We ran PET-OMat-S (machine-learned potential) on Rh<sub>2</sub>Ni<sub>4</sub>AlGe<sub>5</sub> (I4/mmm, no. 139) and found that its volume is 13.3 A^3/atom.
We ran HISS+SOC on L12 Pt<sub>3</sub>Al (biaxial ε<sub>∥</sub> = -1.6%, (110) plane) and found that its volume is 14.2 A^3/atom.
We ran HSEsol on Ga<sub>5</sub>Sb<sub>3</sub>N<sub>6</sub>As<sub>2</sub> (P3m1, no. 156) (remark: doubtful: this method may have relaxed the cell to another structure than the given one) and found that its volume is 16.4 A^3/atom.
When Mg6La4CdAg (Fmm2) is calculated with DFT (PBEsol), the volume is 26.2 A^3/atom.
When TiMo<sub>3</sub>S<sub>6</sub>Te<sub>2</sub> (P3m1, no. 156) is calculated with DFT-LDA, the volume is 18.9 A^3/atom.
When SiGe (P-3m1) is calculated with GFN1-xTB (tight binding), the volume is 23.1 A^3/atom.
We ran SG4 on KCuC2 (P4/mmm) and found that its volume is 22.3 A^3/atom. Experiment gives KCuC2 (P42/mmc) a volume of 22.92 Å³/atom (diffraction).
We ran HSE06 hybrid DFT on TaV<sub>2</sub>MoO<sub>6</sub> (R3, no. 146) (at 2.5 gigapascals) (remark: doubtful) and found that its volume is 11.0 A^3/atom.
We ran DFT (PBEsol) on Cd4MgTe5 (R3m) and found that its volume is 34.0 A^3/atom.
When MgInGa<sub>4</sub>O<sub>8</sub> (F-43m, no. 216) is calculated with HSE06 hybrid DFT, the volume is 11.1 A^3/atom.
We ran rev-vdW-DF2 on SiSSe (Cmmm, no. 65) (at 8 gigapascals) and found that its volume is 19.6 A^3/atom.
When Pd5Hg (C2/m) is calculated with r2SCAN meta-GGA, the volume is 15.7 A^3/atom.
When dipotassium sulfide (Fm-3m, no. 225) (uniaxial strain ∥ [111]: +2%) is calculated with PET-OMAD-S (machine-learned potential), the volume is 33.2 A^3/atom. Experiment gives unstrained K2S (Fm-3m) a volume of 33.65 Å³/atom (diffraction).
When NaScCdH6 (P-6, #174) is calculated with DFT (PBEsol), the volume is 9.7 A^3/atom.
When CuAuGa<sub>2</sub>S<sub>4</sub> (I-4, no. 82) is calculated with PET-MAD-S 1.6 (machine-learned potential), the volume is 19.9 A^3/atom.
When La<sub>2</sub>NiSn (R3m, no. 160) is calculated with DFT-LDA, the volume is 23.2 A^3/atom.
When Ga<sub>2</sub>AlP<sub>2</sub>As (I-4m2, no. 119) (biaxial ε<sub>∥</sub> = -0.75%, (001) plane) is calculated with PET-OMAD-S (machine-learned potential), the volume is 20.9 A^3/atom.
When NiIr<sub>5</sub> (P-6m2, no. 187) is calculated with r²SCAN+rVV10, the volume is 13.6 A^3/atom.
When Be<sub>5</sub>Se<sub>2</sub>Te<sub>3</sub> (I-4m2, no. 119) is calculated with r2SCAN meta-GGA, the volume is 20.4 A^3/atom.
We ran HSE06 hybrid DFT on CdHgZn<sub>2</sub>Te<sub>2</sub>Se<sub>2</sub> (Cm, no. 8) and found that its volume is 29.0 A^3/atom.
When Hg<sub>3</sub>ZnTe<sub>4</sub> (R3m, no. 160) is calculated with r2SCAN meta-GGA, the volume is 33.7 A^3/atom.
We ran r2SCAN meta-GGA on CaTiPd<sub>2</sub> (P4/mmm, no. 123) and found that its volume is 18.6 A^3/atom.
We ran r²SCAN+D3(BJ) on RhInBr<sub>6</sub> (C2, no. 5) and found that its volume is 28.8 A^3/atom.
We ran SevenNet-l3i5 (machine-learned potential) on Pt<sub>3</sub>In (Cmmm, no. 65) and found that its volume is 16.7 A^3/atom. Measurements on Pt3In (Pm-3m) find a volume of 15.86 Å³/atom (diffraction).
We ran r²SCAN+rVV10 on Mg2AlNbO6 (Fm-3m) and found that its volume is 10.8 A^3/atom.
When Nb<sub>5</sub>As<sub>2</sub>P<sub>3</sub> (P-6m2, no. 187) is calculated with DFT (PBEsol), the volume is 16.2 A^3/atom.
We ran r2SCAN meta-GGA on MoW<sub>3</sub>O<sub>12</sub> (Pm, no. 6) (biaxial ε<sub>∥</sub> = -0.8%, (001) plane) and found that its volume is 13.9 A^3/atom.
When MgPbF<sub>6</sub> (R-3, no. 148) is calculated with optPBE-vdW, the volume is 14.0 A^3/atom. Measurements on MgPbF6 (R-3) find a volume of 13.88 Å³/atom (diffraction).
We ran HSE06 hybrid DFT on alpha-molybdenum diboride (P6/mmm, no. 191) and found that its volume is 8.6 A^3/atom. Measurements on it find a volume of 8.14 Å³/atom (diffraction).
When AlB2-type TiB2 (P6/mmm) (+2.4% biaxial strain in the (10-10) plane) is calculated with HSE06 hybrid DFT, the volume is 8.7 A^3/atom. Measurements on unstrained TiB2 (P6/mmm) find a volume of 8.59 Å³/atom (diffraction).
When Mg<sub>4</sub>Cl<sub>3</sub>FAt<sub>4</sub> (I-42m, no. 121) is calculated with HSE06+D3, the volume is 27.8 A^3/atom.
We ran HSE06 hybrid DFT on Br2PSbSr4 (I-4m2, tetragonal) (pressure: 4 GPa) and found that its volume is 30.7 A^3/atom.